{"formula": "ZrTiO4", "sg": "P21212", "case": "(010) surface, 12.8 Å film", "xc": "PBE+U", "theoretical E_g^dir [eV]": 2.960, "experiment": "bulk ZrTiO4 (alloy, Pbcn): band gap = 3.65 eV (diffuse reflectance at room temperature)"}
{"formula": "zinc-blende AlP", "sg": "F-43m", "case": "(110) surface, 7.8 Å film", "xc": "DFT-r2SCAN", "theoretical E_g^dir [eV]": 2.136, "experiment": "bulk AlP (F-43m): smallest direct gap = 3.62 eV (experimental value from Madelung's handbook)"}